Simulation summary

| Crystal | Space group | System | Functional | Atomic volume [Å^3/atom] | experimental value |
|---|---|---|---|---|---|
| Zr4ZnC2Bi | P-6m2 | - | DFT-PBEsol | 17 | - |
| SnTeS4 | P-1 | - | r2SCAN+D3(BJ) | 24 | - |
| fcc Fe | Fm-3m | - | AM05 | 11 | volume 11.58 Å³/atom (diffraction) |
| monoclinic YScTi₄Co₂ | Pm, no. 6 | - | PET-MAD-S 1.6 (machine-learned potential) | 18 | - |
| Y3Tl | Pm-3m | -0.75% biaxial strain in the (111) plane | SevenNet-0 (machine-learned potential) | 29 | - |
| trigonal CaBi₂O₆ | P3̄1m, no. 162 | -0.5% biaxial strain parallel to (101̄0) | DFT-PBEsol | 15 | - |
| chalcopyrite CuInTe₂ | - | - | optB88-vdW | 32 | volume 29.33 Å³/atom (diffraction) |
| orthorhombic SrCa₃Ir₂Ag₂N₂ | Cmmm, no. 65 | - | PET-MAD-S 1.6 (machine-learned potential) | 20 | - |
| tetragonal La₂Pt₃ZnSn₄ | P4̄m2, no. 115 | +1.5% biaxial strain parallel to (001) | DFT-PBEsol | 22 | - |
| Cd2Hg2STe3 | P3m1 | - | DFT-HSE06 | 33 | - |
| rhombohedral Cd₂HgZn₂Te₅ | R3m, no. 160 | ordered, space group R3m, 10% unlike pairs | PET-OMat-S (machine-learned potential) | 34 | - |
| CaTiO3 | P4mm | - | DFT (LDA) | 11 | CaTiO3 (Pnma): volume 11.18 Å³/atom (298 K, diffraction) |
| tetragonal HfFeNi₆ | P4/mmm, no. 123 | uniaxial strain ε = +2% along [001] | DFT-PBEsol | 12 | - |
| hexagonal SrPdP | P6₃/mmc, no. 194 | - | DFT-r2SCAN | 22 | - |
| HfTi4N | C2/c | +3.6% biaxial strain in the (010) plane | DFT-PBEsol | 16 | - |
| hexagonal IrGe | P6₃mc, no. 186 | - | DFT-HSE06 | 21 | IrGe (Pnma): volume 15.37 Å³/atom (diffraction) |
| CeN | Fm-3m | +0.5% biaxial strain in the (111) plane | DFT-PBEsol | 16 | unstrained CeN (Fm-3m): volume 15.73 Å³/atom (diffraction) |
| rhombohedral Sn₃Ge₁₂Si | R3m, no. 160 | -0.8% biaxial strain parallel to (0001) | DFT-PBEsol | 25 | - |
| triclinic C₈H₈O₂Te₂ | P1̄, no. 2 | - | r2SCAN+D3(BJ) | 12 | - |
| WIrCoCu | F-43m | at 4 GPa | DFT-r2SCAN | 13 | - |
| tetragonal LiY₂Cu₂ | P4/mbm, no. 127 | at a pressure of 2 GPa | DFT-PBEsol | 20 | - |
| tetragonal IrTi₄Al₅ | P4/mmm, no. 123 | - | DFT-r2SCAN | 16 | - |
| Ga4AlP5 | I-4m2 | at 6 GPa | DFT-PBEsol | 19 | - |
| triclinic Au₂C₃S₃ | P1̄, no. 2 | - | DFT-PBEsol | 17 | - |